compound	space group	case	functional	mean atomic volume [Å3/atom]	experiment
MnRh2Se4	Fd-3m	-	DFT (r2SCAN)	20.8	-
monoclinic RaN2	C2/c, monoclinic	-	DFT (r2SCAN)	20.2	-
hexagonal Ni7B3	P63mc, hexagonal	-	DFT (PBE)	9.2	-
orthorhombic Cu2SiTe3	C2221, orthorhombic	-	DFT (r2SCAN)	26.0	-
hexagonal NaAuTe	P63/mmc, hexagonal	no spin	DFT (r2SCAN)	26.6	NaAuTe (P63/mmc): volume = 25.54 Å³/atom (diffraction)
tetragonal Na2W4O13	I4/mmm, tetragonal	-	r²SCAN+U	12.5	-
tetragonal Rb2HgPdCl6	I4/m, tetragonal	-	r²SCAN+rVV10	27.7	-
triclinic ICl3	P-1, triclinic	-	r²SCAN+D4	30.5	volume = 30.47 Å³/atom (diffraction)
Cs3As3P4	Cm	-	DFT (r2SCAN)	38.4	-
monoclinic RbCuFe2O4	P21, monoclinic	-	DFT (r2SCAN)	15.8	-
cubic Pr2Si4N7	F-43m, cubic	-	DFT (PBE)	12.7	-
Mn5Fe2S8	P-4	-	r²SCAN+rVV10	20.7	-
monoclinic HoScO2Cl2	P21/c, monoclinic	-	r²SCAN+rVV10	19.1	-
cubic PaCu	Pm-3m, cubic	-	DFT (r2SCAN)	19.4	-
hexagonal LaBiF6	P-6m2, hexagonal	-	DFT (r2SCAN)	13.3	-
hexagonal YNi4Zn	P-6m2, hexagonal	-	DFT (r2SCAN)	13.7	-
cubic Gd4Pd9Sn3	Pm-3m, cubic	-	DFT (r2SCAN)	19.2	-
rutile-type RuO2	-	no spin	DFT (r2SCAN)	10.4	RuO2 (P42/mnm): volume = 10.45 Å³/atom (diffraction)
trigonal Rh2IrPt	P-3m1, trigonal	-	DFT (r2SCAN)	14.3	-
orthorhombic Ir2TaSi	Pnma, orthorhombic	-	DFT (r2SCAN)	14.8	-
monoclinic Lu5Cr3O12	P21/c, monoclinic	-	r²SCAN+U	11.3	-
Cs2SbCl6	P4/mmm	-	DFT (r2SCAN)	32.3	-
RaAgF6	P-1	-	DFT (r2SCAN)	15.2	-
monoclinic KCuFe2O4	Pc, monoclinic	-	DFT (r2SCAN)	14.8	-